Computed values

When MoSi2-type Au2Al (+2% isotropic strain within the (110) plane) is calculated with DFT-r2SCAN, the lattice strain perpendicular to the (110) planes is -2.564 %.
When SrSnO3 (Cmcm) (under uniaxial strain of -1.6% in the [100] direction) is calculated with CHGNet 0.3.0+D3(BJ) (machine-learned potential), the volume per atom is 13.3 Å³ per atom. When unstrained SrSnO3 (Pnma) is measured, the volume is 13.07 Å³/atom (diffraction).
When SbRh3 (Pm-3m) (-2.4% isotropic strain within the (001) plane) is calculated with DFT-PBEsol, the lowest optical-branch frequency at the BZ center (negative for an imaginary mode) is 117.0 cm-1.
When ZrNb3C2N2 (Pmmm) is calculated with TM, the D(E) averaged from about 0.2 eV below to about 0.2 eV above E_F is 0.386 states/eV per atom.
When DyRuAsO (P4/nmm) is calculated with DFT-HSE06, the volume per atom is 16.3 Å³ per atom. As measured, it has a volume of 16.20 Å³/atom (295 K, diffraction).
We ran DFT (LDA) on HfRuN (P4/nmm) and found that its calculated energy band gap is 0.00 eV.
We ran DFT (LDA) on BeTe (R-3m) and found that its calculated energy band gap is 2.55 eV. As measured, BeTe (F-43m) has a band gap of 2.8 eV (indirect).
When CsKClI (R3m) is calculated with DFT-PBEsol, the maximum zone-centre vibrational frequency of the computational cell is 118.9 cm-1.
When Sn4ZrS4Se6 (P3m1) is calculated with MGGAC, the average electron effective mass is 0.64 m_0.
We ran DFT-r2SCAN on rock-salt CaTe (Fm-3m) and found that its static dielectric constant κ is 11.5.
We ran HISS on TiRuSi (I4mm) and found that its D(E) averaged from about 0.2 eV below to about 0.2 eV above E_F is 0.366 states/eV per atom and its average Fermi velocity is 3.888 10⁵ m/s.
When MgZn2S2Te (Imm2) is calculated with DFT-r2SCAN, the hole effective mass (harmonic mean over directions) is 0.590 m_0.
We ran TASK on CoCu2In (P4/mmm) (remark: doubtful: the run may have ended in a false, metastable or unconverged electronic or spin state) and found that its D(E) averaged from about 0.2 eV below to about 0.2 eV above E_F is 0.398 states/eV per atom and its average Fermi velocity is 4.232 10⁵ m/s.
When LiAlS2 (P-4m2) is calculated with DFT (LDA) (remark: without LO-TO splitting), the ω_max(Γ) is 501 cm-1.
When Mg2V2O7 (C2/m) (-1% isotropic strain within the (100) plane) is calculated with EV93, the average ε_∞ is 4.095 and the n_avg (long-wavelength limit, mean over directions) is 2.024.
When Hg3GeS4 (P1) is calculated with DFT (LDA), the calculated E_g^dir is 1.635 eV.